monoclinic BAl3P2Sb2 (Cm); PET-OMat-S (machine-learned potential) (remark: without LO-TO splitting); top zone-centre optical mode: 547 cm⁻¹
monoclinic Cd2HgSeTe2 (Cm), +2.25% [001]/[010] shear strain; HSE06 hybrid DFT (remark: without LO-TO splitting); top zone-centre optical mode: 172 cm⁻¹
trigonal Ba3Au2Cd2As4 (P-3m1); GGA-PBEsol (remark: without LO-TO splitting); top zone-centre optical mode: 168 cm⁻¹
Cs2MgH4 (I4/mmm); r2SCAN meta-GGA (remark: without LO-TO splitting); top zone-centre optical mode: 1051 cm⁻¹
rhombohedral Rb3Al2GaBi3H3 (R3), uniaxial strain ∥ [1-100]: +1%; r2SCAN meta-GGA (remark: without LO-TO splitting); top zone-centre optical mode: 1614 cm⁻¹
tetragonal SrMg2Sn2 (I4/mmm); HISS (remark: without LO-TO splitting); top zone-centre optical mode: 287 cm⁻¹
triclinic Al2SeSI2 (P-1); BEEF-vdW (remark: without LO-TO splitting); top zone-centre optical mode: 443 cm⁻¹
fergusonite YTaO4 (C2/c); PET-OMAD-S (machine-learned potential) (remark: without LO-TO splitting); top zone-centre optical mode: 803 cm⁻¹; vs lab value: highest zone-centre phonon = 825 cm⁻¹ (powder, Raman at room temperature)
tetragonal Sc2Au4Cu2B (I4/mmm); HSE06 hybrid DFT (remark: without LO-TO splitting); top zone-centre optical mode: 523 cm⁻¹
monoclinic Ti6NbMoGe4 (C2/m); r2SCAN meta-GGA (remark: without LO-TO splitting); top zone-centre optical mode: 318 cm⁻¹
rhombohedral CoPtNiSi3 (R3m); PET-OMat-S (machine-learned potential) (remark: without LO-TO splitting); top zone-centre optical mode: 380 cm⁻¹
cubic VGe (P2_13), lattice fixed to that of RuGe; PET-MAD-S 1.6 (machine-learned potential) (remark: without LO-TO splitting); top zone-centre optical mode: 332 cm⁻¹